{"formula": "Rb2I6BrCl", "sg": "P1, no. 1", "xc": "r²SCAN+rVV10", "V/N [Å³ per atom]": 45.4}
{"formula": "Tl3CsTe2", "sg": "P3m1, no. 156", "xc": "r²SCAN+rVV10", "V/N [Å³ per atom]": 39.4}
{"formula": "Ca3Al2As4", "sg": "C2/c", "xc": "DFT-r2SCAN", "V/N [Å³ per atom]": 24.2}
{"formula": "TlPt3B2", "sg": "P6/mmm, no. 191", "xc": "DFT-PBEsol", "V/N [Å³ per atom]": 14.5}
{"formula": "Al2Lu3F15", "sg": "P2/c, no. 13", "xc": "DFT-r2SCAN", "V/N [Å³ per atom]": 15.9}
{"formula": "CsSiPTe", "sg": "C2/m, no. 12", "xc": "r²SCAN+rVV10", "V/N [Å³ per atom]": 35.1}
{"formula": "PdAgCsBr6", "sg": "F-43m, no. 216", "xc": "r²SCAN+rVV10", "V/N [Å³ per atom]": 31.9}
{"formula": "SnIn2I4", "sg": "Cmmm, no. 65", "xc": "r²SCAN+rVV10", "V/N [Å³ per atom]": 44.5}
{"formula": "KGeAs", "sg": "P3m1", "xc": "r²SCAN+rVV10", "V/N [Å³ per atom]": 26.8}
{"formula": "CaCl2", "sg": "P42/nmc", "xc": "r²SCAN+rVV10", "V/N [Å³ per atom]": 24.7, "lab value": "CaCl2 (Pnnm): volume 28.09 Å³/atom (diffraction)"}
{"formula": "Pt2Li3H3", "sg": "I4/mmm, no. 139", "xc": "DFT-PBEsol", "V/N [Å³ per atom]": 9.6}
{"formula": "Bi2LaO4I", "sg": "P4/mmm, no. 123", "xc": "DFT-r2SCAN", "V/N [Å³ per atom]": 19.7, "lab value": "volume 19.32 Å³/atom (diffraction)"}